- silver zinc phosphate (AgZnPO4) [I-4], +0.8% biaxial strain parallel to (001): r2SCAN+D3(BJ) atomic volume 14 Å3/atom; vs measured: unstrained AgZnPO4 (P21/c): volume = 14.08 Å³/atom (296 K, diffraction)